Computed values

[DFT-PBEsol] CdTe (cadmium telluride) [P6₃/mmc, no. 194]: density of states within about 0.2 eV of the Fermi level = 0.248 states/eV per atom, mean Fermi velocity = 4.763 10⁵ m/s
[DFT-r2SCAN] In₄Ga₂As₃Sb₃ [P3m1, no. 156], +1% [11̄00] uniaxial strain, lateral dimensions fixed: mean distance to the nearest neighbour = 2.647 Å, shortest distance from As to its first shell of neighbours = 2.473 Å, longest distance from As to its first shell of neighbours = 2.689 Å
[MACE-MPA-0 (machine-learned potential)] Zr4TeS3 [Pmm2]: energy of formation = -1.32 eV per atom
[DFT (LDA)] LaCoH6 [R-3m]: energy of formation = -0.59 eV per atom
[optPBE-vdW] BaPtGe₃ [I4mm, no. 107]: energy of formation = -0.65 eV per atom
[PET-OMAD-S (machine-learned potential)] PbFCl-type BaFBr: volume = 24.6 Å³ per atom [experiment: volume = 25.20 Å³/atom (diffraction)]
[PBEsol0] BiNbO₄ (bismuth niobate) [Cmc2₁, no. 36], +2% equibiaxial strain in (001): theoretical band gap = 4.20 eV [experiment: BiNbO4 (Pnna): optical gap = 3.08 eV (at an unstated temperature, by diffuse reflectance, on a polycrystal)]
[DFT-PBEsol] CaTiF₆ (calcium hexafluorotitanate) [C2/m, no. 12]: lattice constant a = 10.07 Å, lattice constant b = 5.817 Å, lattice constant c = 5.816 Å, density = 2.410 g/cm³, mean distance to the nearest neighbour = 1.916 Å, β of the conventional cell = 125.3 °
[DFT-PBEsol] Zr₃Ge [Pm3̄m, no. 221], same cell size and shape as Ti₃Ge: density of states within about 0.2 eV of the Fermi level = 0.997 states/eV per atom, mean Fermi velocity = 4.326 10⁵ m/s, Drude plasma energy (mean over directions) = 6.432 eV, resistivity times mean free path, ρλ (mean over directions) = 6.167 10⁻¹⁶ Ω m²
[MACE-MPA-0 (machine-learned potential)] SnHg4Se4Te [I-4m2]: energy of formation = -0.19 eV per atom
[TM] Sc₂InTe₂S₂ [C2/m, no. 12]: density of states within about 0.4 eV of the Fermi level = 0.346 states/eV per atom
[DFT-r2SCAN] CdPb₃Se₂STe [Cm, no. 8]: density = 6.846 g/cm³, mean distance to the nearest neighbour = 2.703 Å, lattice constant a = 8.177 Å, lattice constant b = 10.21 Å, lattice constant c = 6.449 Å, β of the conventional cell = 108.7 °
[r2SCAN+D4] ordered Zn₀.₅Cd₀.₅Te [Pmc2₁, no. 26]: volume = 31.4 Å³ per atom
[DFT-r2SCAN] CoSnCl6 [R-3]: net moment = 0.38 μB per atom
[DFT-PBEsol] hexagonal hafnium diboride, uniaxial [112̄0] strain of +3%: volume = 9.9 Å³ per atom [experiment: unstrained HfB2 (P6/mmm): volume = 9.90 Å³/atom (diffraction)]
[TM] AlSb (aluminum antimonide) [P4₂/mnm, no. 136]: volume = 30.5 Å³ per atom [experiment: AlSb (F-43m): volume = 28.86 Å³/atom (diffraction)]